Calculated properties

Formula; Space group; Case; Functional; Atomic volume [Å^3/atom]; measured
Mg2O3Zn; I4/mmm, no. 139; +2.25% biaxial strain in the (001) plane; PET-OMat-S (machine-learned potential); 10; -
fcc Pd; -; at 20 GPa; GFN1-xTB (tight binding); 14; Pd (Fm-3m) at ambient pressure: volume = 14.71 Å³/atom (diffraction)